rhombohedral Ti$_2$BiLiO$_6$ in R3, -1.5% biaxial strain in the (0001) plane | DFT (PBEsol) | electron effective mass: 1.55 m_0
tetragonal TaLuMg$_2$O$_6$ in P4/mmm | SevenNet-l3i5 (machine-learned potential) (remark: without LO-TO splitting) | maximum zone-center phonon frequency (no LO-TO splitting): 820 cm-1
ceria (cerium(IV) oxide) in Fm$\bar{3}$m | r2SCAN+rVV10 | compression modulus: 197 GPa [experiment: bulk modulus = 202 GPa (cubic fluorite, high-pressure powder XRD)]
tetragonal zirconium oxide in I4/m | DFT (PBEsol) | mean atomic volume: 14 Å^3/atom [experiment: ZrO2 (P21/c): volume = 11.70 Å³/atom (diffraction)]
trigonal GeBi$_3$SbTe$_7$ in P3m1, +1.5% biaxial strain in the (0001) plane | optB86b-vdW | calculated electronic band gap: 0.3 eV
trigonal Ga$_3$InAs$_2$Sb$_2$ in P3m1, +2.4% biaxial strain in the (0001) plane, other dimensions held | AM05 | ΔE vs. the undeformed cell: 12.19 meV/atom | avg. in-plane stress (+ = tension): 2.712 GPa
trigonal ordered AlSe$_{0.5}$S$_{0.5}$ in P3m1, +1.5% biaxial strain in the (0001) plane | PBE+D3(BJ) | directionally averaged hole effective mass (harmonic mean): 0.504 m_0 | ΔE vs. the undeformed cell: 3.849 meV/atom | avg. in-plane stress (+ = tension): 1.769 GPa
orthorhombic VMo$_3$Se$_8$ in Pmm2, +1.5% shear strain between [001] and [010] | r2SCAN+D3(BJ) | N(E) within ~0.4 eV of E$_F$: 0.267 states/eV per atom | ΔE vs. the undeformed cell: 0.278 meV/atom | stress in shear: 0.244 GPa